## Hg$_{3}$ZnSe$_{3}$Te in Pmm2
Stillinger-Weber (force field) results
V/N: 28.1 Å3/atom

## CAl$_{4}$I$_{6}$O in R3m
rVV10 results
V/N: 35.3 Å3/atom

## CaSn$_{2}$S$_{3}$ in P$\bar{3}$m1
OFR2 results
electron effective mass: 0.22 m_0

## Co₄IrNiAl₆ in P4mm, No. 99
SevenNet-l3i5 (machine-learned potential) results
lowest optical-branch frequency at the BZ center (negative for an imaginary mode): 60.22 cm⁻¹

## AgPt$_{2}$CoAl$_{4}$ in Cmmm
PBEsol results
density of states N(E) averaged over approximately E$_{F}$ ± 0.2 eV: 0.365 states/eV per atom
isotropic shear modulus μ (Hill approximation): 47.68 GPa
isotropic Young's modulus in the Voigt–Reuss–Hill (VRH) scheme: 131.0 GPa
Poisson's ratio (Hill): 0.374
polycrystalline P-wave velocity: 4.890 km s⁻¹
isotropic aggregate V$_{S}$: 2.194 km s⁻¹

## Sr$_{2}$Pd$_{2}$Ag in Immm
r2SCAN results
Debye temperature from elastic constants: 210.2 K

## Ni$_{2}$AgSn$_{4}$ in R$\bar{3}$m
PET-OMat-S (machine-learned potential) results
lowest optical-branch frequency at the BZ center (negative for an imaginary mode): 60.09 cm⁻¹

## LaLuV$_{2}$O$_{8}$ in I$\bar{4}$m2, (100)-plane biaxial strain: -1.6%
MACE-MPA-0 (machine-learned potential) results
strain energy E$_{s}$: 7.054 meV per atom
half-trace of the in-plane stress tensor (compression negative): -5.083 GPa

## PtCoAl in P6$_{3}$/mmc
MACE-MPA-0 (machine-learned potential) results
V/N: 13.4 Å3/atom

## Y$_{2}$Cu$_{3}$Al in R$\bar{3}$m
r2SCAN results
density of states N(E) averaged over approximately E$_{F}$ ± 0.4 eV: 0.549 states/eV per atom

## chalcopyrite CuGaTe$_{2}$, uniaxial [100] strain of +3%
r2SCAN results
hole effective mass (harmonic mean over directions): 0.160 m_0
strain energy E$_{s}$: 3.849 meV per atom
uniaxial stress (tension positive): 1.543 GPa
lab value: CuGaTe2 (I-42d): hole mass 0.65 m_e (powder, doped, 300 K, density-of-states mass from measured Seebeck and Hall data)

## CaCdZnSe$_{3}$ in Imm2
PBEsol results
static relative permittivity: 9.4